Computed values

SnAuCo2 in P4/mmm, No. 123, -1% biaxial strain in the (100) plane / DFT-PBEsol / magnetic moment per atom: 0.30 μB/atom
CoRhIrV in Pmmm, No. 47, at 2 GPa / AM05 / average volume per atom: 12.4 Å³ per atom
C30H15IN9 in P1, at 3 GPa / vdW-DF2 (remark: doubtful: the cell isn't fully relaxed) / average volume per atom: 10.7 Å³ per atom; vs lab value: C30H15IN9 (P1) at ambient pressure: volume 12.37 Å³/atom (298 K, diffraction)
RuNiSmGe2 in I-4m2, No. 119 / PBEsol+U+SOC / magnetic moment per atom: 1.11 μB/atom
rock-salt TaC in Fm-3m, No. 225, -1.2% biaxial strain in the (111) plane / DFT-HSE06 / calculated bandgap: 0.00 eV
Ga8RuU2 in P4/mmm, No. 123, +2.4% uniaxial strain along [001] / DFT-PBEsol (remark: not the ground state) / unit-cell parameter a: 4.213 angstrom / c-axis length: 11.13 angstrom / calculated density: 9.544 g/cc / mean NN distance: 2.756 angstrom / minimum first-shell distance around U: 2.948 angstrom / longest U–X distance (X = first-shell neighbor): 3.438 angstrom; vs lab value: unstrained Ga8RuU2 (P4/mmm): a = 4.293, c = 11.059 Å (diffraction)
CrSeBr in C2/m, on the lattice of CrTeBr / DFT-HSE06 / calculated bandgap: 1.79 eV
SnIBr2 in C2/m, No. 12, -1% biaxial strain in the (001) plane / HSE06+D3 / longest Br–X distance (X = first-shell neighbor): 2.469 angstrom